Q: What does MACE-MPA-0 (machine-learned potential) give for InAlO3 in R3m?
A: The lowest zone-centre optic mode frequency (negative when imaginary) is 175.8 1/cm.

Q: What does PBE+U give for N substituting for O (site 2 of 3) in TiGe3O8 in C2/m (6.25% N)?
A: The total magnetic moment per cell is 0.999 μ_B and the maximum atom-resolved spin moment is 0.575 μ_B.

Task: estimate the DFT-PBEsol result for a neutral B-on-Al antisite defect (site 2 of 2) in AlB2As2P in P3m1 (relative to the pure elements, supercell of 48 atoms).
Answer: formation energy E_f 0.27 eV

Q: What does LDA+U give for a Zn-for-Co substitution in CoAl2O4 in Fd-3m (1/4 substitution)?
A: The total magnetic moment per cell is 2.998 μ_B and the maximum atom-resolved spin moment is 2.650 μ_B.

Task: estimate the DFT-PBEsol result for an In3NPAs(100) slab in Imm2 (4.0-Å-thick slab).
Answer: E_vac − E_CBM 4.36 eV

Q: What does WC give for a (11-20) thin film of Al2CTe (thickness t ≈ 7 Å (ordered-cell indices))?
A: The ionization potential (IP) is 4.72 eV.

Task: estimate the DFT-r2SCAN result for a W2Mo5(001) slab in C2/m (15.5-Å-thick slab).
Answer: theoretical band gap 0.00 eV

Task: estimate the DFT-PBE result for jadeite (NaAlSi2O6) in C2/c (remark: doubtful: it includes the strain energy of another functional's geometry).
Answer: formation energy from the elements -2.70 eV atom⁻¹
Measurements on it find a formation enthalpy of -3030 kJ/mol (powder, 298.15 K, evaluated HF and molten-salt solution calorimetry).

Q: What does WC give for an AgIn(100) slab in C2/m (14.3-Å-thick slab) (remark: doubtful: it includes the strain energy of another functional's geometry)?
A: The γ_surf is 0.66 J/m^2.

Q: What does DFT-PBEsol give for ordered KI0.25Cl0.75 in Pm-3m?
A: The ε(0) is 7.2.

Q: What does DFT-PBEsol give for a CuAu-type NiPt(110) slab (5.7-Å-thick slab)?
A: The vacuum work function is 5.43 eV.

Q: What does r2SCAN+D4 give for C substituting for N (next to 3 Al and 1 Ga) in InGa3Al2N6 in Cm (1 in 18)?
A: The total magnetic moment per cell is 1 μ_B and the maximum atom-resolved spin moment is 0.348 μ_B.

Q: What does DFT-PBE give for a Mo3B2(100) slab in P4/mbm (9.0-Å-thick slab)?
A: The γ_surf is 3.00 J/m^2.

Task: estimate the MACE-MPA-0 (machine-learned potential) result for Ga2LaYO6 in R32 (remark: doubtful: the cell and its end members may not have kept one structure).
Answer: energy relative to the composition-weighted average of GaYO3 and GaLaO3 in their R-3c forms 3.899 meV per atom

Q: What does LAK give for a neutral O interstitial defect in HgIn in R-3m (32-atom host supercell)?
A: The density of electronic states g(E) within roughly 0.4 eV on either side of the Fermi level is 0.379 states/eV per atom.

Q: What does PET-OMat-S (machine-learned potential) give for RuCoNiPdSi8 in R3m?
A: The bulk modulus B is 147 GPa.

Task: estimate the DFT-PBE result for AlPO4 in P21.
Answer: lattice parameter a 5.081 Å, lattice constant b 8.501 Å, c lattice constant 5.160 Å, volumetric mass density 2.088 g cm⁻³, nearest-neighbor distance averaged over all atoms 1.579 Å and β (conventional cell) 119.5 degrees
When AlPO4 (phase not stated) is measured, the density is 2.59 g/cm³ (298 K, hexagonal).

Q: What does HSE06@PBE give for SnPtS4 in C2/m?
A: The theoretical lowest direct bandgap is 2.091 eV.

Task: estimate the DFT-PBEsol result for Na2Li4InSb in R-3m.
Answer: formation energy from the elements -0.35 eV atom⁻¹

Q: What does DFT (LDA) give for the (001) surface of B20 MnSi in P213 (9.0 Å film)?
A: The vacuum work function is 4.56 eV.

Task: estimate the HSE06@PBE result for an ultrathin sheet of YCl3 in C2/m (2L).
Answer: theoretical lowest direct bandgap 6.434 eV

Q: What does DFT-r2SCAN give for a neutral Ga vacancy (site 2 of 2) in Lu3GaO6 in R-3 (40-atom cell)?
A: The average nearest-neighbor outward relaxation at the defect site is 0.169 Å and the largest displacement magnitude among host-lattice atoms is 0.185 Å.

Q: What does DFT-PBEsol give for a CuPt-type GaAs0.5Sb0.5(11-20) slab (8.3-Å-thick slab)?
A: The theoretical band gap is 0.74 eV.
Experiment gives bulk GaAs0.5Sb0.5 (alloy, F-43m) a band gap of 0.81 eV.

Task: estimate the MACE-MPA-0 (machine-learned potential) result for Ga substituting for Sn in Ti2CSn MAX phase in P63/mmc (1 in 8).
Answer: substitution energy E_sub -0.13 eV